First-principles data

When orthorhombic V(AsO₄)F (Pna2₁, No. 33) is calculated with r2SCAN+U+rVV10, the calculated minimum direct band gap is 1.12 eV.

We ran HSE on tetragonal NaLiTe (P4/nmm, No. 129) and found that its calculated minimum direct band gap is 3.12 eV.

We ran HSE on tetragonal digallium pentatelluride (I4/m, No. 87) and found that its calculated minimum direct band gap is 1.55 eV and its calculated band gap with SOC is 1.44 eV. In the lab, Ga2Te5 (I4/m) shows a smallest direct gap of 1.36 eV (film, optical absorption corrected for scattering).

When rhombohedral Ac₆OsO₁₂ (R-3, No. 148) is calculated with HSE, the calculated minimum direct band gap is 1.54 eV.

We ran r²SCAN on monoclinic PdZrO₃ (P2₁/m, No. 11) and found that its calculated minimum direct band gap is 1.34 eV.

When tetragonal ordered Hf₀.₅Ti₀.₅O₂ (I4₁/a, No. 88) is calculated with HSE, the calculated minimum direct band gap is 5.12 eV.

We ran r²SCAN on monoclinic Sr₂ZnO₂(SO₄) (P2₁, No. 4) and found that its calculated minimum direct band gap is 3.59 eV.

When rhombohedral Al₆MoO₁₂ (R-3, No. 148) is calculated with HSE, the calculated minimum direct band gap is 3.70 eV, the density is 4.46 g/cm^3 and the energy relative to competing phases is 79 meV per atom.

We ran HSE on tetragonal Al₂SeO₆ (P4₂/mnm, No. 136) and found that its calculated minimum direct band gap is 3.77 eV, its density is 4.80 g/cm^3 and its energy relative to competing phases is 58 meV per atom.

When PO2 (Cm) is calculated with r2SCAN+rVV10, the calculated minimum direct band gap is 5.38 eV.

When monoclinic Li₅Cd₄Al₂VS₁₂ (P2, No. 3) is calculated with HSE, the calculated minimum direct band gap is 1.68 eV.

We ran r²SCAN on In2WO6 (Pbcn) (no spin) and found that its calculated minimum direct band gap is 3.06 eV.

When rhombohedral Y₂Mn₃Se₃Br₆ (R3c, No. 161) is calculated with HSE, the calculated minimum direct band gap is 2.61 eV.

When monoclinic Cu₂MnHfS₄ (Pm, No. 6) is calculated with r2SCAN+rVV10, the calculated minimum direct band gap is 0.91 eV.

When tetragonal BiSbOSeS (P4/nmm, No. 129) is calculated with r2SCAN+rVV10, the calculated minimum direct band gap is 1.06 eV.

We ran r²SCAN on monoclinic SrBiNbO₅ (P2₁/c, No. 14) and found that its calculated minimum direct band gap is 4.05 eV.

When Fe2TiO5 (Cc) is calculated with r2SCAN+U, the calculated minimum direct band gap is 2.53 eV. When Fe2TiO5 (alloy, Cmcm) is measured, the smallest direct gap is 2.16 eV (diffuse reflectance).

When tetragonal BaSrTc₂O₆ (I4/mmm, No. 139) is calculated with HSE, the calculated minimum direct band gap is 2.86 eV, the density is 6.79 g/cm^3 and the energy relative to competing phases is 9 meV per atom.

We ran HSE on rhombohedral Ni₃Pt₂Cm₄Hf₅Ge₄As₂F₁₀ (R3m, No. 160) and found that its calculated minimum direct band gap is 1.23 eV, its density is 10.65 g/cm^3 and its energy relative to competing phases is 48 meV per atom.

When tetragonal BaScInTe₄ (I-4, No. 82) is calculated with r2SCAN+rVV10, the calculated minimum direct band gap is 1.82 eV.

When triclinic SrLa₃Y₃HfO₁₂ (P1, No. 1) is calculated with HSE, the calculated minimum direct band gap is 6.12 eV and the calculated band gap with SOC is 6.10 eV.

We ran r2SCANh on TiTaN3 (Ibca) and found that its calculated minimum direct band gap is 1.30 eV, its calculated band gap with SOC is 1.29 eV, its density is 8.18 g/cm^3 and its energy relative to competing phases is 37 meV per atom.

When sellaite (magnesium fluoride) is calculated with HSE, the calculated minimum direct band gap is 9.54 eV. In experiments on it, the band gap is 12.4 eV (reflectance).

We ran r²SCAN on monoclinic CaPtOF₂ (P2₁/c, No. 14) and found that its calculated minimum direct band gap is 0.47 eV.